First-principles data

Compound & Space group & Theory & Remark & Formation enthalpy [eV/atom] & experimental value \\
\hline
KLaGeF6 & P3 & DFT (LDA) & doubtful: it includes the strain energy of another functional's geometry & -3.4 & - \\
Sn2SSeTe2 & Pm & r2SCAN+rVV10 & - & -0.3 & - \\
AgGaC4P2N2 & Cmm2 & PET-OMAD-S (machine-learned potential) & - & 0.8 & - \\
Ni2CuAl & P4/mmm & DFT (r2SCAN) & - & -0.4 & Ni2CuAl (alloy, Pm-3m): formation enthalpy = -155.6 kJ/mol (high-temperature direct reaction calorimetry) \\
HfZr2 & P6/mmm & SevenNet-0 (machine-learned potential) & - & 0.0 & - \\
Ti3S2Se4 & P3m1 & r2SCAN+D3(BJ) & - & -1.4 & - \\
CaLa2SnO & P4/mmm & WC & doubtful: it includes the strain energy of another functional's geometry & -1.7 & - \\
ScGaWO6 & P-31c & DFT (r2SCAN) & - & -2.6 & - \\
NbMoB2 & Pmc21 & DFT (r2SCAN) & - & -0.7 & - \\
WTaAl10 & P312 & PET-OMat-S (machine-learned potential) & - & -0.2 & - \\
LaAuZn2Ge & I4mm & vdW-DF-C09 & - & -0.6 & - \\
Mg5Zr3 & I4/mmm & MS2 & - & 0.1 & - \\